{"formula": "MgGeO3", "sg": "C2/m", "case": "In substituting for Ge, 25% In", "measured": "undoped MgGeO3 (Pbca): optical gap 5.68 eV (polycrystal, 295 K, diffuse reflectance)", "xc": "hybrid DFT (HSE06)", "calculated max. energy gap near EF [eV]": 2.968, "calculated gap between the highest occupied and lowest unoccupied levels [eV]": 0.926, "total spin moment per cell [μB]": 1, "largest single-site spin moment (m_max) [μB]": 0.673}
{"formula": "Li2TaNbO6", "sg": "R-3", "xc": "DFT (PBE)", "c13 [GPa]": 97.88, "c33 [GPa]": 275.6, "c44 [GPa]": 111.0, "Poisson's ratio (Voigt–Reuss–Hill average)": 0.220, "vL (polycrystal) [km/s]": 6.841, "transverse acoustic velocity vT in polycrystalline form [km/s]": 4.097}
{"formula": "Sb2SSeTe", "sg": "R3m", "case": "two-dimensional (2D) nanosheet, 2L", "xc": "PBE+D3(BJ)", "remark": "doubtful", "EA [eV]": 5.1}
{"formula": "stannic oxide", "sg": "Pbca", "case": "neutral Sn vacancy, supercell size: 48 atoms", "measured": "SnO2 (phase not stated): band gap 3.5 eV (approximate value, undoped n-type)", "xc": "PBE+D3", "calculated max. energy gap near EF [eV]": 0.743, "calculated gap between the highest occupied and lowest unoccupied levels [eV]": 0.000}
{"formula": "RbKGeF6", "sg": "P3m1", "case": "(11-20)-oriented surface, film 11.7 angstroms in thickness", "xc": "PET-MAD-S 1.6 (machine-learned potential)", "E_surf [J/m2]": 0.4}
{"formula": "B6P", "sg": "R-3m", "case": "(10-11) surface, 9.5 Å film", "xc": "DFT (PBE)", "work function [eV]": 5.8}
{"formula": "antimony(III) selenide", "sg": "Pnma", "case": "two-dimensional (2D) nanosheet, 2L", "measured": "bulk Sb2Se3 (orthorhombic, Pnma): smallest direct gap 1.17 eV (298 K)", "xc": "HSE06@PBE", "calculated Eg (direct) [eV]": 1.337}
{"formula": "α-cobalt metal", "case": "(0001)-oriented surface, film 10.1 angstroms in thickness", "xc": "DFT (PBE)", "net magnetization [μB/atom]": 1.6}
{"formula": "Ni2InBi", "sg": "Pmn21", "case": "(1 0 0)-oriented surface, film 6.0 angstroms in thickness", "xc": "PET-OMat-S (machine-learned potential)", "E_surf [J/m2]": 0.9}
{"formula": "MgTa2O6", "sg": "P42/mnm", "case": "(001) surface, 13.8 Å film", "xc": "PET-OMat-S+D3(BJ) (machine-learned potential)", "E_surf [J/m2]": 2.3}
{"formula": "Cd10Se8TeS", "sg": "C222", "xc": "DFT (r2SCAN)", "calculated band-gap energy [eV]": 1.0}
{"formula": "SrBi2O6", "sg": "P-31m", "xc": "SevenNet-l3i5 (machine-learned potential)", "c44 [GPa]": 28.36, "Poisson's ratio (Voigt–Reuss–Hill average)": 0.301, "vL (polycrystal) [km/s]": 4.048, "transverse acoustic velocity vT in polycrystalline form [km/s]": 2.161, "Debye temperature ΘD from the average sound velocity [K]": 281.0}
{"formula": "WMoTe4", "sg": "Pmn21", "xc": "PBE+D3(BJ)", "cell volume per atom [A^3/atom]": 25}
{"formula": "MnPdGe", "sg": "P-62m", "measured": "net moment 1.17 μB/atom (at 6 K)", "xc": "DFT (r2SCAN)", "net magnetization [μB/atom]": 1.2}
{"formula": "BeGeAs2", "sg": "P3m1", "case": "(11-20)-oriented surface, film 5.7 angstroms in thickness", "xc": "DFT (PBE)", "remark": "doubtful", "DOS within ~0.2 eV of EF [states/eV per atom]": 0.141}
{"formula": "Si3Ge2C3", "sg": "Fmm2", "xc": "DFT (PBEsol)", "average distance from C to its 4 nearest neighbors [Å]": 1.986}
{"formula": "Al3Sc4N7", "sg": "C2/m", "xc": "PET-OMAD-S (machine-learned potential)", "G_Hill [GPa]": 153.6, "VRH Young's modulus [GPa]": 373.5, "maximum phonon frequency at Γ (simulation cell) [cm^-1]": 713.8}
{"formula": "CoNiGeSi", "sg": "P21", "xc": "DFT (PBE)", "smallest interatomic separation [Å]": 2.360}
{"formula": "SrCaSbI", "sg": "P4/mmm", "case": "(1 1 0)-oriented surface, film 9.9 angstroms in thickness", "xc": "PET-MAD-S 1.6+D3(BJ) (machine-learned potential)", "E_surf [J/m2]": 0.4}
{"formula": "AuGe2", "sg": "Fm-3m", "case": "(3 1 1)-oriented surface, film 9.3 angstroms in thickness", "xc": "MS2", "DOS within ~0.2 eV of EF [states/eV per atom]": 0.331}
{"formula": "AgCrSeTe", "sg": "R3m", "xc": "DFT-LDA", "lowest q = 0 optical phonon frequency ν_opt (minus sign if imaginary) [cm^-1]": 52.93}
{"formula": "Hg5S3Se2", "sg": "R3m", "xc": "DFT (PBEsol)", "enthalpy of formation [eV per atom]": -0.2}
{"formula": "GaAl2P3", "sg": "P3m1", "case": "(11-20)-oriented surface, film 3.9 angstroms in thickness", "xc": "DFT (PBEsol)", "ionization energy [eV]": 5.9}
{"formula": "ZrTiSe4", "case": "Nb substituting for Ti in a sheet, 25% Nb-doped", "xc": "GFN1-xTB (tight binding)", "remark": "doubtful: the average over energy may be far from the value at the Fermi level itself, and can even change the other way", "DOS within ~0.4 eV of EF [states/eV per atom]": 0.907}
{"formula": "Sb6SeTe8", "sg": "Cm", "case": "neutral Se antisite on the Sb site (site 2 of 4), vs. pure elements, 30 atoms/cell", "xc": "PBE+D3(BJ)", "defect formation enthalpy ΔHf [eV]": 1.0}
{"formula": "CaPtGa", "sg": "Pnma", "case": "(0 1 0)-oriented surface, film 8.8 angstroms in thickness", "xc": "DFT (r2SCAN)", "DOS within ~0.2 eV of EF [states/eV per atom]": 0.536}
{"formula": "CoPtSi2", "sg": "Pmn21", "xc": "MACE-MPA-0 (machine-learned potential)", "lowest q = 0 optical phonon frequency ν_opt (minus sign if imaginary) [cm^-1]": 71.04}
{"formula": "zirconium oxide", "sg": "Pca21", "case": "(1 0 0)-oriented surface, film 5.3 angstroms in thickness", "measured": "ZrO2 (phase not stated): electron affinity 2.4 eV", "xc": "RPBE", "EA [eV]": 3.3}
{"formula": "CdCl2", "sg": "P-4m2", "case": "sheet, 2 layers", "xc": "r2SCAN+rVV10", "ionization energy [eV]": 8.2}
{"formula": "B2PN", "sg": "P-4m2", "case": "neutral P antisite on the N site, supercell size: 32 atoms", "xc": "DFT (r2SCAN)", "mean outward relaxation of the nearest neighbours around the defect [Å]": 0.250, "maximum host-atom displacement [Å]": 0.254}
{"formula": "Ge3Si3N8", "sg": "R3", "case": "Sb substituting for Ge, 1-in-6 replacement", "xc": "PW91", "remark": "doubtful", "total spin moment per cell [μB]": 0.184, "largest single-site spin moment (m_max) [μB]": 0.039}
{"formula": "MgSn2O3", "sg": "P21/m", "case": "(0 1 0)-oriented surface, film 8.0 angstroms in thickness", "xc": "PBE0@PBE", "ionization energy [eV]": 5.2}